Pd2Ni2GeSi (space group No. 174) was studied in DFT-PBE, where its mean atomic volume equals 13 A^3/atom. FeTaP2I2 (space group No. 187) ((0001)-plane biaxial strain: -0.8%) was studied in PBE+D3(BJ), where its perpendicular strain ε⊥ along the (0001) normal equals 0.088 %. Within DFT-PBE, Mg2HfSiO6 (space group No. 146) (remark: doubtful) is found to have a mh* (harmonic average over directions) of 3.024 m_0. Within optB86b-vdW, WMo2ReSe8 (space group Pmm2) (-2% biaxial strain in the (010) plane) is found to have a density of states N(E) averaged over approximately EF ± 0.4 eV of 0.212 states/eV per atom. In experiments on HgTe (zinc blende, F-43m), the highest zone-centre phonon is 116 cm⁻¹ (film, 1.5 K, resonant Raman scattering). mercury telluride (space group No. 154) ((0001)-plane biaxial strain: +2%) was studied in DFT-PBE (remark: without LO-TO splitting), where its top zone-centre optical mode equals 172 cm⁻¹. In3AlN4 (space group No. 6) (under biaxial strain of +1.5% in the (100) plane, other dimensions fixed) was studied in optB88-vdW, where its electron effective mass equals 0.06 m_0. ZrMo3Fe3Ge6 (space group No. 35) was studied in AM05 (remark: not the ground state), where its density of states N(E) averaged over approximately EF ± 0.4 eV equals 0.674 states/eV per atom, its degree of spin polarisation around EF equals -24.12 % and its largest atomic spin magnetic moment equals 2.199 μ_B. Measurements on GaP0.5As0.5 (alloy, F-43m) find a smallest direct gap of 2.04 eV (polycrystal, 1e+17 carriers per cm³, 300 K, electroreflectance). CuAu-ordered Ga2PAs (under biaxial strain of +2% in the (100) plane, other dimensions fixed) was studied in mBJ, where its calculated direct gap Eg,dir equals 1.479 eV. WTaTe4 (space group No. 187) was studied in rev-vdW-DF2, where its softest optical mode frequency at q = 0 (negative if unstable) equals 22.38 cm⁻¹. BaCo2Ge2O7 (space group No. 63) was studied in PBE+U, where its largest atomic spin magnetic moment equals 2.700 μ_B. Na2AgI3 (space group No. 164) ((0001)-plane biaxial strain: +1.6%) was studied in SevenNet-0 (machine-learned potential), where its softest optical mode frequency at q = 0 (negative if unstable) equals -26.16 cm⁻¹. Within DFT-PBEsol, TiNbN2 (space group No. 123) is found to have a D_calc of 7.047 g/cm3, a mean nearest-neighbour distance of 2.148 Å, a length of lattice vector a of 3.042 Å, a c of 4.296 Å and a mean bond length between the Ti site and its 6 nearest neighbours of 2.150 Å. TiSiO4 (space group Cmmm) was studied in GW (G0W0 from PBE), where its calculated E_gap equals 2.8 eV. Rh4PAs (space group No. 166) was studied in DFT-PBE, where its density of states N(E) averaged over approximately EF ± 0.2 eV equals 0.336 states/eV per atom. Within EAM (force field), CoNiAl2 (space group No. 63) ((001)-plane biaxial strain: +2%) is found to have a mean atomic volume of 14 A^3/atom. Within EAM (force field), FePtNi2 (space group No. 166) is found to have a Hill shear modulus of 51.85 GPa, a Young's modulus (Voigt–Reuss–Hill average) of 140.6 GPa, a single-crystal elastic constant C11 of 257.1 GPa, a single-crystal elastic constant C12 of 132.9 GPa, a single-crystal elastic constant C13 of 102.7 GPa and a single-crystal elastic constant C33 of 268.9 GPa. Within DFT-PBE, TiMo (space group Pm-3m) is found to have a mean atomic volume of 16 A^3/atom. CaPbZr2O6 (space group No. 121) (at the lattice parameters of SrPbZr2O6) was studied in DFT-PBEsol, where its calculated direct gap Eg,dir equals 3.253 eV. K2BrI (space group No. 123) was studied in DFT-PBEsol, where its calculated E_gap equals 4.0 eV. CdHgSeTe (space group No. 160) (pressure: 1 GPa) was studied in DFT-PBE (remark: without LO-TO splitting), where its top zone-centre optical mode equals 155 cm⁻¹. ScLuO3 (space group P3m1) (+3.6% biaxial strain in the (0001) plane, other dimensions held) was studied in DFT-PBE, where its calculated E_gap equals 3.4 eV. LaPd2As2 (space group No. 139) ((001)-plane biaxial strain: -1%) was studied in DFT (LDA) (remark: without LO-TO splitting), where its top zone-centre optical mode equals 243 cm⁻¹. Within DFT-PBE, Mg2SnSiO6 (space group No. 146) ((0001)-plane biaxial strain: -1.5%) is found to have a length of lattice vector a of 5.010 Å, a c of 13.89 Å, a D_calc of 4.807 g/cm3, a mean nearest-neighbour distance of 1.885 Å, a shortest bond length from O to its first coordination sphere of 1.782 Å and a longest O–X distance (X = first-shell neighbor) of 2.163 Å. Within HSE06@PBE, GeSi2N4 (space group No. 6) (uniaxial strain ∥ [010]: +1.5%) is found to have a calculated E_gap of 4.8 eV. Zr2TiMoN4 (space group No. 119) ((001)-plane biaxial strain: +2%) was studied in DFT-r2SCAN, where its density of states N(E) averaged over approximately EF ± 0.2 eV equals 0.562 states/eV per atom, its strain-induced change in total energy equals 16.41 meV atom⁻¹ and its mean in-plane stress σ∥ (positive = tensile) equals 11.38 GPa. Measurements on CaNb2O6 (orthorhombic, Pbcn) find a density of 4.7 g/cm³ (single crystal, directly measured, not X-ray, direct density measurement). CaNb2O6 (space group P42/mnm) was studied in DFT-r2SCAN, where its length of lattice vector a equals 4.872 Å, its c equals 9.578 Å, its D_calc equals 4.702 g/cm3, its mean nearest-neighbour distance equals 2.020 Å, its shortest bond length from Nb to its first coordination sphere equals 1.990 Å and its longest Nb–X distance (X = first-shell neighbor) equals 2.003 Å. PbSi (space group I-4m2) was studied in PET-MAD-S 1.6 (machine-learned potential), where its formation energy per atom equals 0.6 eV per atom. Within MACE-MPA-0 (machine-learned potential), NbRu2IrO8 (space group Imm2) (at 10 GPa) is found to have a mean atomic volume of 11 A^3/atom. Within DFT (LDA), InScN2 (space group No. 156) is found to have a mean atomic volume of 14 A^3/atom. InGaAlN3 (space group No. 156) ((11-20)-plane biaxial strain: -1.5%) was studied in PET-OMat-S (machine-learned potential), where its mean atomic volume equals 10 A^3/atom. Within SevenNet-0 (machine-learned potential), magnesium chloride (space group No. 58) (remark: without LO-TO splitting) is found to have a top zone-centre optical mode of 285 cm⁻¹. Ge3SiO8 (space group No. 5) was studied in GLLB-SC, where its electron effective mass equals 0.56 m_0.